{"formula": "MgSiAs2", "sg": "Pna21", "case": "(010) surface, 4.2 Å film", "xc": "HSE06@PBE", "E_vac − E_VBM [eV]": 5.97}
{"formula": "Na3Cl2I(10-10) slab", "sg": "P-3m1, #164", "case": "film 11.0 angstroms in thickness", "xc": "DFT-PBEsol", "E_vac − E_VBM [eV]": 5.74}
{"formula": "GeSi2N4", "sg": "P21/m", "case": "(010) surface, 4.4 Å film", "xc": "PBE+D3(BJ)", "E_vac − E_VBM [eV]": 6.04}
{"formula": "tetragonal silicon(IV) sulfide(1 1 0) slab", "case": "film 13.3 angstroms in thickness", "xc": "DFT-PBEsol", "E_vac − E_VBM [eV]": 6.73}
{"formula": "ordered Hf0.5Zr0.5O2(1 0 0) slab", "sg": "Pmmn, #59", "case": "film 5.4 angstroms in thickness", "xc": "DFT-PBE", "E_vac − E_VBM [eV]": 4.94}
{"formula": "ordered SnS1.5Se0.5", "case": "nanosheet", "xc": "WC", "E_vac − E_VBM [eV]": 6.29}
{"formula": "MgCdSSe", "sg": "P3m1", "case": "(11-20) surface, 6.3 Å film", "xc": "DFT (r2SCAN)", "E_vac − E_VBM [eV]": 6.39}
{"formula": "Al5InSe4S2", "case": "nanosheet", "xc": "DFT-PBE", "remark": "doubtful", "E_vac − E_VBM [eV]": 5.67}
{"formula": "In2GaAs2Sb(0 1 0) slab", "sg": "Cm, #8", "case": "film 6.4 angstroms in thickness", "xc": "DFT (r2SCAN)", "E_vac − E_VBM [eV]": 5.00}
{"formula": "GeSiO4", "sg": "C2221", "case": "(110) surface, 10.0 Å film", "xc": "DFT-PBEsol", "E_vac − E_VBM [eV]": 8.06}
{"formula": "zinc-blende GaN", "sg": "F-43m", "case": "(110) surface, 9.5 Å film", "xc": "PBE0@PBE", "E_vac − E_VBM [eV]": 6.99, "expt.": "GaN (P63mc): ionisation energy = 7.5 eV (p-type; sum of electron affinity and band gap)"}
{"formula": "ordered Cd0.5Zn0.5S0.5Se0.5(11-20) slab", "sg": "P3m1, #156", "case": "film 4.1 angstroms in thickness", "xc": "PBEsol+D3(BJ)", "E_vac − E_VBM [eV]": 6.17}
{"formula": "ordered Ga0.5Al0.5P0.5Sb0.5(11-20) slab", "sg": "R3m, #160", "case": "film 6.2 angstroms in thickness", "xc": "revPBE", "E_vac − E_VBM [eV]": 4.93}
{"formula": "In5P3Sb2", "sg": "I-4m2", "case": "(100) surface, 8.7 Å film", "xc": "DFT-PBEsol", "E_vac − E_VBM [eV]": 4.69}
{"formula": "BiSb3Te6", "sg": "Cm, #8", "case": "nanosheet, 3 ML", "xc": "PBE+D3", "remark": "doubtful", "E_vac − E_VBM [eV]": 4.65}
{"formula": "plumbous fluoride(0 0 1) slab", "sg": "P4_12_12, #92", "case": "film 8.0 angstroms in thickness", "xc": "optB86b-vdW", "E_vac − E_VBM [eV]": 6.65}
{"formula": "vacancy-ordered double perovskite cesium hexabromoplatinate(IV)", "case": "(1 1 0) slab, film 3.9 angstroms in thickness", "xc": "DFT (r2SCAN)", "E_vac − E_VBM [eV]": 6.52}
{"formula": "wurtzite BP", "sg": "P63mc", "case": "(10-10) surface, 11.0 Å film", "xc": "DFT-PBE", "E_vac − E_VBM [eV]": 5.11}
{"formula": "CdCl2-type CdBr2", "sg": "R-3m", "case": "sheet, 1 layer", "xc": "PBE+D3(BJ)", "E_vac − E_VBM [eV]": 7.19}
{"formula": "rhombohedral GeSe", "sg": "R3m", "case": "sheet, 2 layers", "xc": "DFT (LDA)", "remark": "doubtful", "E_vac − E_VBM [eV]": 5.60, "expt.": "GeSe (orthorhombic (GeS-type, Pnma)): ionisation energy = 5.47 eV (photoemission)"}
{"formula": "wurtzite indium mononitride(10-10) slab", "sg": "P6_3mc, #186", "case": "film 6.2 angstroms in thickness", "xc": "DFT-PBEsol", "E_vac − E_VBM [eV]": 5.34}
{"formula": "HfS2", "sg": "P63/mmc", "case": "sheet, 1 layer", "xc": "DFT (r2SCAN)", "E_vac − E_VBM [eV]": 7.23}
{"formula": "ordered AlAs0.5Sb0.5(11-20) slab", "sg": "R3m, #160", "case": "film 8.4 angstroms in thickness", "xc": "DFT-PBEsol", "E_vac − E_VBM [eV]": 5.09}
{"formula": "AlPN2", "sg": "C2/m, #12", "case": "nanosheet, 2 ML", "xc": "PW91", "E_vac − E_VBM [eV]": 5.73}
{"formula": "Cd2ZnSSe2(1 0 0) slab", "sg": "I-4m2, #119", "case": "film 6.3 angstroms in thickness", "xc": "DFT (LDA)", "E_vac − E_VBM [eV]": 5.74}
{"formula": "Hf2ZrS4Te2", "case": "neutral Zr on the Hf site (ZrHf) in a sheet, cell size N_atoms = 36", "xc": "DFT-PBEsol", "E_vac − E_VBM [eV]": 5.47}
{"formula": "Ga3P2As(1 0 0) slab", "sg": "I-4m2, #119", "case": "film 5.8 angstroms in thickness", "xc": "DFT (LDA)", "E_vac − E_VBM [eV]": 5.37}
{"formula": "Hf3Se2S4", "case": "nanosheet", "xc": "DFT-PBEsol", "E_vac − E_VBM [eV]": 5.98}
{"formula": "cubic stannous telluride(0 0 1) slab", "case": "film 9.4 angstroms in thickness", "xc": "DFT (LDA)", "E_vac − E_VBM [eV]": 4.45}
{"formula": "wurtzite magnesium telluride(10-10) slab", "sg": "P6_3mc, #186", "case": "film 4.0 angstroms in thickness", "xc": "DFT-PBEsol", "E_vac − E_VBM [eV]": 5.84}
{"formula": "Mg3Zn2HgO6(1 0 0) slab", "sg": "C2, #5", "case": "film 4.9 angstroms in thickness", "xc": "PBE+U+D3(BJ)", "E_vac − E_VBM [eV]": 5.86}
{"formula": "tetragonal hafnium(IV) oxide(1 0 0) slab", "case": "film 8.9 angstroms in thickness", "xc": "DFT-PBE", "E_vac − E_VBM [eV]": 5.09}